Calculated properties

| Formula | Space group | System | Functional | Result | observed |
|---|---|---|---|---|---|
| TaCoCu2 | Pmmn | - | SevenNet-l3i5 (machine-learned potential) | formation energy -0.1 eV atom⁻¹ | - |
| barium calcium titanium oxide (BaCaTi<sub>2</sub>O<sub>6</sub>) | Pmm2 | (100) biaxial strain, ε = +1.2% | MACE-MPA-0 (machine-learned potential) | mean atomic volume 13 Å^3/atom | - |
| zinc antimonate (ZnSb<sub>2</sub>O<sub>6</sub>) | C2/m | - | PET-OMat-S (machine-learned potential) | mean atomic volume 13 Å^3/atom | ZnSb2O6 (P42/mnm): volume 11.19 Å³/atom (diffraction) |
| intermetallic HfRhPdZn | I-4m2 | - | DFT (PBEsol) | mean atomic volume 15 Å^3/atom | - |